Within DFT-PBEsol, tetragonal CoPt3Al12 (space group P4/mmm, tetragonal) is found to have a density of 6.963 g/cm³, a mean distance to the nearest neighbour of 2.701 Å, a lattice constant a of 3.864 Å, a lattice constant c of 15.46 Å and a mean distance from the Al site to its 12 nearest neighbours of 2.733 Å.
Within DFT-PBEsol, 413 MAX phase Ti4AlN3 ((10-10) in-plane biaxial strain of +3%, no out-of-plane cell relaxation) is found to have an energy relative to the unstrained cell of 28.66 meV/atom and a mean in-plane stress, positive in tension of 13.10 GPa.
Within PET-MAD-S 1.6 (machine-learned potential), orthorhombic TiTaRu3Al3 (space group Pmm2, orthorhombic) is found to have a volume of 14.7 Å³/atom.
monoclinic CaSrO4 (space group C2/m, monoclinic) (under 12 GPa) was studied in DFT-PBEsol, where its electron effective mass equals 0.61 m_e.
Within MS0, orthorhombic C4H10N2O4 (space group Pccn, orthorhombic) (ε_biax = +1% in the (010) plane) is found to have a computed smallest direct gap of 5.771 eV.
triclinic CH3N3O2Se (space group P-1, triclinic) (under 2 GPa) was studied in r²SCAN+D3(BJ), where its volume equals 10.6 Å³/atom.
monoclinic Mg2Ni2Ga3 (space group C2/m, monoclinic) was studied in DFT (r2SCAN), where its density equals 5.872 g/cm³, its mean distance to the nearest neighbour equals 2.447 Å, its lattice constant a equals 9.182 Å, its lattice constant b equals 3.893 Å, its lattice constant c equals 6.472 Å and its β of the conventional cell equals 113.5 °.
monoclinic MnGe3SSe3 (space group Cm, monoclinic) was studied in LMBJ (remark: not the ground state), where its magnetic moment equals 0.62 μB/atom.
tetragonal Na2CdGeS4 (space group I-42m, tetragonal) was studied in AM05, where its electron effective mass equals 0.26 m_e.
C6H2B2Cl2Se4 (space group P-1) was studied in RS-DDH, where its computed band gap equals 4.95 eV.
As measured, unstrained LuVO4 (I41/amd) has a band gap of 3.76 eV (optical absorption). Within DFT (r2SCAN), scheelite-type LuVO4 (ε_biax = -1.2% in the (110) plane) is found to have a computed smallest direct gap of 2.834 eV.
orthorhombic IrCuAl2 (space group Cmme, orthorhombic) (under 3 GPa) was studied in r²SCAN+SOC, where its density of states within about 0.2 eV of the Fermi level equals 0.075 states/eV per atom.
Pb4SSeTe2 (space group P4/mmm) was studied in DFT (r2SCAN), where its formation energy equals -0.53 eV/atom.
trigonal AlB5N6 (space group P3m1, trigonal) (ε_biax = -2.4% in the (10-10) plane) was studied in PET-MAD-S 1.6 (machine-learned potential), where its volume equals 6.4 Å³/atom.
Within SevenNet-0 (machine-learned potential), orthorhombic La4CoPdN4 (space group Cmmm, orthorhombic) is found to have a shear modulus (Hill average) of 31.65 GPa, a Young's modulus (Hill average) of 86.03 GPa, a Poisson's ratio (Hill average) of 0.359, a longitudinal speed of sound in a polycrystal of 4.462 km/s, a transverse speed of sound in a polycrystal of 2.093 km/s and an elastic Debye temperature of 268.4 K.
Within MACE-MPA-0 (machine-learned potential), orthorhombic HfZr2TiS8 (space group C222, orthorhombic) is found to have a volume of 23.0 Å³/atom.
orthorhombic TiOCl (space group Pmmn, orthorhombic) ([010] axis strained by -2.25%, remaining dimensions unchanged) was studied in rev-vdW-DF2, where its energy relative to the unstrained cell equals 8.030 meV/atom and its uniaxial stress, positive in tension equals -6.622 GPa.
Within WC, K2AgAuSe2 (space group P-6m2) is found to have a formation energy of -0.65 eV/atom.
Within MS1, cubic Hf4GaSe8 (space group F-43m, cubic) is found to have a density of states within about 0.4 eV of the Fermi level of 0.425 states/eV per atom.
Within DFT (r2SCAN), monoclinic Ag3POSe3 (space group Cm, monoclinic) is found to have a density of 5.538 g/cm³, a mean distance to the nearest neighbour of 2.147 Å, a lattice constant a of 8.944 Å, a lattice constant b of 7.903 Å, a lattice constant c of 6.816 Å and a β of the conventional cell of 130.9 °.
Within DFT (r2SCAN), trigonal LaAgSeSO8 (space group P3m1, trigonal) (ε_biax = -2.4% in the (0001) plane) is found to have a volume of 15.4 Å³/atom.
Within hybrid DFT (HSE06), tetragonal Mo4ZrN4 (space group I4/m, tetragonal) (remark: doubtful: it includes the strain energy of another functional's geometry) is found to have a formation energy of -0.47 eV/atom.
Within DFT (r2SCAN), tetragonal YScSb (space group P4/nmm, tetragonal) is found to have a lattice constant a of 4.343 Å, a lattice constant c of 8.175 Å, a density of 5.506 g/cm³ and a mean distance to the nearest neighbour of 3.094 Å.
Within DFT-PBEsol, tetragonal Ti2Fe2Ir2AlGa (space group P-4m2, tetragonal) is found to have a bulk modulus of 235 GPa.
rock-salt CoN was studied in DFT (r2SCAN), where its density of states within about 0.2 eV of the Fermi level equals 0.823 states/eV per atom, its mean Fermi velocity equals 2.492 10⁵ m/s, its largest spin moment on one atom equals 0.000 μB and its energy relative to the zinc blende structure equals 207.5 meV/atom.
monoclinic Pb5Se5Te (space group C2/m, monoclinic) was studied in MACE-MPA-0 (machine-learned potential) (remark: without LO-TO splitting), where its highest zone-center phonon equals 116 cm-1.
Within MGGAC, tetragonal Ca4Hf3O10 (space group I4/mmm, tetragonal) (in the unit cell of Sr4Hf3O10) is found to have a computed band gap of 4.44 eV.
Within DFT-PBEsol, tetragonal Cs2Ba2PAs (space group P4mm, tetragonal) is found to have an electron effective mass of 0.29 m_e.
Within DFT (r2SCAN), Cs2InF5 (space group P4/mmm) (-1.5% biaxial strain in the (001) plane) is found to have a volume of 22.9 Å³/atom.
Within r²SCAN+SOC, tetragonal YFeB (space group P4/nmm, tetragonal) (under 4 GPa) is found to have a magnetic moment of 0.41 μB/atom.
HoOF (space group R-3m) was studied in PBEsol+SOC, where its computed band gap equals 0.51 eV.
NbRu4Al3 (space group Cmmm) was studied in DFT-PBEsol (remark: doubtful), where its density of states within about 0.4 eV of the Fermi level equals 0.547 states/eV per atom.